First-principles data

We ran GGA-PBE on the (10-10) face of tungsten molybdenum nitride (W2MoN3) in P-62m, hexagonal (17.2 Å slab) and found that its work function φ is 4.57 eV.

When the (010) face of hafnium molybdenum silicide (HfMoSi) in Pnma, orthorhombic (5.2 Å slab) is calculated with GGA-PBEsol, the work function φ is 4.09 eV.

We ran PW91 on a (100) film of AgIn (about 7 Å thick (on the ordered crystal's own axes)) and found that its work function φ is 4.21 eV.

We ran GGA-PBE on the (010) surface of PdSe2 in Pa-3 (12.5 Å film) and found that its work function φ is 4.90 eV. Experimentally, PdSe2 (puckered pentagonal layered, Pbca) has a work function of 4.88 eV (film, 20 layers, Kelvin probe force microscopy).

We ran vdW-DF-cx on the (001) face of Co-Pt-Ni compound CoPtNi in P2/m, monoclinic (6.4 Å slab) and found that its work function φ is 4.97 eV.

We ran DFT-LDA on P substituting for Te in a sheet of BiSbSe2Te (1 in 7) and found that its work function φ is 5.67 eV.

When the (100) face of Nb-W compound NbW in Cmmm, orthorhombic (9.6 Å slab) is calculated with GGA-PBEsol, the work function φ is 3.97 eV.

When corundum-type dititanium trioxide(0001) in R-3c, rhombohedral (7.0 Å slab) is calculated with DFT-LDA, the work function φ is 3.38 eV. Experimentally, Ti2O3 (R-3c) has a work function of 3.9 eV (single crystal, (10-12) face, UHV cleaved).